Calculated properties

Within GGA-PBEsol, Ta₅NbS₈ (Pm, monoclinic) (at 1.5 GPa) is found to have a volume of 18.4 Å³ per atom.

CaCo₃CuB (P6/mmm, hexagonal) was studied in GGA-PBEsol, where its density equals 6.588 g/cm³, its mean distance to the nearest neighbour equals 2.226 Å, its lattice constant a equals 4.992 Å, its lattice constant c equals 6.802 Å and its mean distance from the Co site to its 2 nearest neighbours equals 2.002 Å.

Within HSE, SrAg₂Sn₃ (P6/mmm, hexagonal) is found to have a density of states within about 0.2 eV of the Fermi level of 0.259 states/eV per atom.

Cr₃WTi₂C₆ (C2/m, monoclinic) was studied in r²SCAN, where its formation energy equals -0.33 eV per atom.

Within r²SCAN, Cd₂Sn₂PSb₃ (C2, monoclinic) is found to have a volume of 32.3 Å³ per atom.

Within HISS, IrTi₄Al₅ (P4/mmm, tetragonal) is found to have an elastic constant C33 of 200.7 GPa, an elastic constant C44 of 133.8 GPa, a Poisson's ratio (Hill average) of 0.212, a longitudinal speed of sound in a polycrystal of 7.017 km/s, a transverse speed of sound in a polycrystal of 4.244 km/s and an elastic Debye temperature of 559.5 K.

Pb₅STe₄ (R3̄m, rhombohedral) was studied in PET-OMat-S (machine-learned potential), where its elastic constant C44 equals 31.76 GPa, its Poisson's ratio (Hill average) equals 0.292, its longitudinal speed of sound in a polycrystal equals 2.887 km/s, its transverse speed of sound in a polycrystal equals 1.566 km/s and its elastic Debye temperature equals 161.2 K.

CoPt₂ (Immm, orthorhombic) (spins up-down-up-down) was studied in vdW-DF2, where its calculated band gap equals 0.00 eV.

Pt5InGe (P4/mmm) (+0.75% biaxial strain in the (001) plane) was studied in GGA-PBEsol, where its volume equals 16.2 Å³ per atom.

Within GGA-PBEsol, PbHg₃S₂Se₂ (Fmm2, orthorhombic) is found to have a density of 7.324 g/cm³, a mean distance to the nearest neighbour of 2.615 Å, a lattice constant a of 8.548 Å, a lattice constant b of 9.028 Å, a lattice constant c of 12.12 Å and a mean distance from the Pb site to its 4 nearest neighbours of 2.858 Å.

Within evGW0@PBEsol, PbGe4O9 (C2) (+1.2% uniaxial strain along [100]) is found to have a calculated smallest direct gap of 5.546 eV.

Within GGA-PBEsol, Mn₂FeSi (I4/mmm, tetragonal) (remark: doubtful) is found to have a formation energy of -0.38 eV per atom.

Ge₂N₂O (Imm2, orthorhombic) (+2% biaxial strain in the (100) plane) was studied in r²SCAN+rVV10, where its mean electron effective mass equals 0.32 electron masses.

L12 TiPd3 (Pm-3m) was studied in optPBE-vdW, where its volume equals 15.2 Å³ per atom. Experimentally, it has a volume of 13.94 Å³/atom (diffraction).

Within GGA-PBEsol, MnNi₆Ga (P4/mmm, tetragonal) (-0.8% uniaxial strain along [001]) is found to have a lattice constant a of 3.537 Å, a lattice constant c of 6.931 Å, a density of 9.129 g/cm³, a mean distance to the nearest neighbour of 2.471 Å, a shortest distance from Ni to its first shell of neighbours of 2.467 Å and a longest distance from Ni to its first shell of neighbours of 2.501 Å.

YMoN₂ (R3̄m, rhombohedral) was studied in r²SCAN, where its volume equals 11.8 Å³ per atom.